Simulation summary

* hexagonal As1 Mn1 Ru1 (space group P-62m), under 6 GPa pressure: revPBE magnetic moment 1.29 μB/atom [measured: As1 Mn1 Ru1 (P-62m) at ambient pressure: net moment = 1.32 μB/atom (from the saturation magnetisation)]